{"compound": "Bi3SbSe3Te3", "space_group": "R3m", "method": "LDA", "remark": "doubtful: the gap is so narrow that the bands may be crossed or inverted", "calculated band gap [eV]": 0.11}
{"compound": "PbZn2", "space_group": "P6_3/mmc", "method": "PBEsol", "calculated band gap [eV]": 0.00}
{"compound": "YPtSn2", "space_group": "P4/mmm", "method": "PBE", "calculated band gap [eV]": 0.00}
{"compound": "rock-salt LiCl", "space_group": "Fm-3m", "system": "+2.4% biaxial strain in the (110) plane", "method": "HSE06@PBE", "calculated band gap [eV]": 7.54, "expt.": "unstrained LiCl (NaCl structure, Fm-3m): band gap = 9.5 eV (approximate value)"}
{"compound": "ordered CaZr0.5Ti0.5O3", "space_group": "I4/m", "method": "PBEsol", "calculated band gap [eV]": 2.93}
{"compound": "WSb2", "space_group": "Pnnm", "method": "PBEsol", "calculated band gap [eV]": 0.00}
{"compound": "MgZnO2", "space_group": "P-4m2", "system": "-1% biaxial strain in the (001) plane", "method": "GW (G0W0 from PBE)", "calculated band gap [eV]": 3.60, "expt.": "Mg0.5Zn0.5O (alloy): band gap = 4.5 eV (film)"}
{"compound": "TiMoIr3Co3", "space_group": "P-4m2", "method": "revTPSS", "calculated band gap [eV]": 0.00}
{"compound": "Pb3HfTi2O9", "space_group": "Cmmm", "method": "HSE06", "calculated band gap [eV]": 3.33}
{"compound": "B4SbP3", "space_group": "P-43m", "system": "+2% biaxial strain in the (110) plane", "method": "HSE06@PBE", "calculated band gap [eV]": 1.39}
{"compound": "ordered W0.25Mo0.75SSe", "space_group": "P3m1", "system": "+1.2% biaxial strain in the (0001) plane", "method": "GFN1-xTB (tight binding)", "remark": "doubtful: it relaxed to a cell whose proportions differ from the given one's by over 8%", "calculated band gap [eV]": 0.63}
{"compound": "HfPtS4", "space_group": "P2/m", "system": "-3.6% biaxial strain in the (100) plane, other dimensions held", "method": "HSE06@PBE", "calculated band gap [eV]": 1.02}
{"compound": "ordered Zn0.5Cd0.5PS3", "system": "2D sheet", "method": "HSE06", "calculated band gap [eV]": 3.21}
{"compound": "YSc2Ga2N5", "space_group": "I4mm", "method": "vdW-DF-C09", "remark": "doubtful: the gap is so narrow that the bands may be crossed or inverted", "calculated band gap [eV]": 0.07}
{"compound": "GeSe", "system": "2D sheet", "method": "HSEsol", "calculated band gap [eV]": 2.98}
{"compound": "vacancy-ordered double perovskite Cs2TeCl6", "system": "+2% biaxial strain in the (001) plane, other dimensions held", "method": "HSE06@PBE", "calculated band gap [eV]": 3.51, "expt.": "unstrained Cs2TeCl6 (Fm-3m): optical gap = 2.51 eV (powder, optical absorption edge)"}
{"compound": "GdCo5", "space_group": "P6/mmm", "system": "-4.5% uniaxial strain along [0001]", "method": "PBE", "calculated band gap [eV]": 0.00}
{"compound": "AuNiSn2", "space_group": "P-6m2", "system": "-1.2% biaxial strain in the (0001) plane", "method": "PBE", "calculated band gap [eV]": 0.00}
{"compound": "wurtzite CdSe", "space_group": "P6_3mc", "system": "+1% uniaxial strain along [0001]", "method": "PBEsol0", "calculated band gap [eV]": 1.89, "expt.": "unstrained CdSe (P63mc): band gap = 1.74 eV (300 K)"}
{"compound": "ordered Cd0.25Mg0.75S0.75Te0.25", "space_group": "P3m1", "method": "PBEsol", "calculated band gap [eV]": 0.89}
{"compound": "ordered Zr0.2Ti0.8N", "space_group": "Immm", "system": "at 6 GPa", "method": "r2SCAN+rVV10", "calculated band gap [eV]": 0.00}
{"compound": "FePtPdNi", "space_group": "Pmmm", "system": "-1.5% biaxial strain in the (010) plane", "method": "PBEsol", "calculated band gap [eV]": 0.00}
{"compound": "SnO2", "space_group": "P3_221", "system": "on the lattice of TiO2", "method": "HSEsol", "calculated band gap [eV]": 3.58, "expt.": "SnO2 (phase not stated): band gap = 3.5 eV (approximate value, undoped n-type)"}
{"compound": "LiCoNbO4", "space_group": "P4_322", "method": "HSE03", "calculated band gap [eV]": 2.80}
{"compound": "CoInNi", "space_group": "P3m1", "method": "rSCAN", "calculated band gap [eV]": 0.00}
{"compound": "KLaZr2O6", "space_group": "Pmm2", "system": "on the lattice of KLaTi2O6", "method": "PBEsol", "calculated band gap [eV]": 3.24}
{"compound": "GeO2", "space_group": "P6_422", "method": "PBE", "calculated band gap [eV]": 3.00, "expt.": "GeO2 (rutile, P42/mnm): band gap = 4.68 eV"}
{"compound": "BiSb", "space_group": "P2/m", "method": "HSE06", "calculated band gap [eV]": 0.00}
{"compound": "Ru3Ga4", "space_group": "C2/m", "system": "+1% biaxial strain in the (100) plane, other dimensions held", "method": "r2SCAN", "calculated band gap [eV]": 0.00}
{"compound": "Cu4NH", "space_group": "P-43m", "system": "+2.4% biaxial strain in the (001) plane", "method": "LDA", "calculated band gap [eV]": 0.00}
{"compound": "Ba3ZrSn2O9", "space_group": "P4/mmm", "system": "+2.4% biaxial strain in the (001) plane", "method": "PBE0@PBE", "calculated band gap [eV]": 3.21}
{"compound": "ordered InSb0.75P0.25", "space_group": "P-43m", "method": "LDA+SOC", "calculated band gap [eV]": 0.00}